Calculated properties

When IrSc₆Ge₂ in #189 is calculated with r2SCAN, the n(Sc 3d) per atom summed over filled states is 1.8, the occupied Sc 3d band center relative to the Fermi level is -1.87 eV, the n(Ir 5d) per atom summed over filled states is 8.0, the occupied Ir 5d band center relative to the Fermi level is -3.22 eV, the n(Ge 4s) per atom summed over filled states is 1.5 and the occupied Ge 4s band center relative to the Fermi level is -8.74 eV.
When SnSc₃O in #127 is calculated with r2SCAN, the theoretical energy gap is 0.00 eV.
We ran r2SCAN on Ni₂Co₆FeY₃ in #166 and found that its Vzz(Fe) is -5.27 ×10²¹ V/m², its EFG asymmetry parameter η at the Fe site is 0.00, its Vzz(Co) is -1.81 ×10²¹ V/m², its EFG asymmetry parameter η at the Co site is 0.75, its absolute value of eQV_zz/h at the cobalt nucleus is 18.4 MHz and its highest ν_NQR(Co) is 3.70 MHz.
When C₈H₄N₂ in #14 is calculated with r²SCAN+rVV10 shifted to the HSE06 gap, the na(589 nm) is 1.67, the refractive index along c* at a wavelength of 589 nm is 1.90 and the index of refraction along b at a wavelength of 589 nm is 2.21.
We ran r2SCAN on Sr3U4N9 in R3 and found that its net spin magnetisation including spin-orbit coupling is 0.88 μB per formula unit.
When RhMgCa₂Ba in #123 is calculated with r2SCAN, the mean Ba Bader volume is 39.7 Å³, the mean Ca Bader volume is 19.5 Å³, the mean Mg Bader volume is 18.8 Å³ and the mean Rh Bader volume is 66.2 Å³.
When Ga₄InIrLa in #123 is calculated with r2SCAN, the small-sphere absorption in water over the 400–700 nm range is 15 μm²/μm³ and the small-sphere absorption in water over the 700–1350 nm range is 5.4 μm²/μm³.
When Bi₂Pd₂Eu in #129 is calculated with r²SCAN+rVV10, the normalized volume derivative of the magnetic moment, (V/M)(dM/dV) is 0.03 and the B is 78.5 GPa.
When Ga₂Ni₉W in #123 is calculated with r2SCAN, the spectral width of the hyperbolic regime is 0.00 eV and the mean imaginary dielectric constant ε₂ due to interband transitions at wavelengths of 800 to 2500 nm is 62.
When G-phase Co₁₆Zr₆Ge₇ is calculated with r2SCAN, the enthalpy of formation is -0.40 eV/atom.
We ran r²SCAN+rVV10 on ordered In₂.₅Al₀.₅Cl₄ in #216 and found that its energy above hull (E_hull) is 65 meV/atom, its crystal binding energy relative to isolated atoms is 3.16 eV/atom and its ρ is 3.09 g/cc.
When MnCr(PO4)2 in P1 is calculated with HSE06, the theoretical min. direct gap is 2.77 eV.
We ran r2SCAN on Nb5W4Mo in P4/mmm and found that its ε2 at 3 eV excluding the intraband (Drude) term is 21 and its ε2 at 5 eV excluding the intraband (Drude) term is 23.
We ran HSE06 on Cs2CePm2Se6 in C2/m (remark: 4f levels left out) and found that its theoretical energy gap is 2.12 eV.
We ran r2SCAN on Ru₂Ba₃LiO₉ in #63 and found that its site-averaged Ru spin moment (incl. induced contributions) is 2.29 μ_B.
We ran r²SCAN+rVV10 on B₂H₆Br₂ in #2 and found that its theoretical min. direct gap is 4.36 eV.
When C30H34P2S2 in P1 is calculated with HSE06, the theoretical energy gap is 2.73 eV.
When Cu₂BaS₂ in #70 is calculated with r2SCAN, the average volume per atom is 20.0 Å³ per atom. When Cu2BaS2 (Pnma) is measured, the volume is 19.67 Å³/atom (diffraction).
We ran r2SCAN on Ga₄In₂Sr₃ in #12 and found that its real part of the dielectric constant at a wavelength of 633 nm is -2.8 and its optical dielectric constant (imaginary part, 633 nm) is 17.
When Pd₈Ti₂Mg in #12 is calculated with r2SCAN, the ħω_p is 2.98 eV, the root mean square (RMS) electron velocity on the Fermi surface is 2.85 ×10⁵ m/s, the figure of merit ρ0λ is 17.2 ×10⁻¹⁶ Ω m², the plasma frequency along the direction where it is lowest is 2.78 eV, the maximum Drude plasma frequency is 3.18 eV and the ρλ along the most favorable axis is 15.4 ×10⁻¹⁶ Ω m².
When Bi₂GeSe₄ in #166 is calculated with r²SCAN+rVV10, the dE_g/dP is -142 meV/GPa, the theoretical change in band gap per unit volumetric strain is 5.00 eV, the theoretical logarithmic volume derivative of the minimum direct bandgap is 5.00 eV and the B is 35.1 GPa.
We ran HSE06 on magnesium acetylide (MgC₂) in #136 and found that its theoretical min. direct gap is 3.99 eV and its bandgap calculated with spin–orbit coupling (SOC) is 3.77 eV.
We ran r2SCAN on Ga₈InZn₂ in #8 and found that its Vzz(Zn) is 2.25 ×10²¹ V/m², its EFG asymmetry parameter η at the Zn site is 0.65, its absolute value of eQV_zz/h at the zinc nucleus is 6.64 MHz, its highest ν_NQR(Zn) is 1.86 MHz, its Vzz(In) is -9.07 ×10²¹ V/m² and its EFG asymmetry parameter η at the In site is 0.42.
We ran r2SCAN on Ti3CoAl3Si2 in P-62m and found that its shortest Co–Al distance is 2.41 Å, its shortest Al–Si distance is 2.48 Å and its shortest Ti–Co distance is 2.59 Å.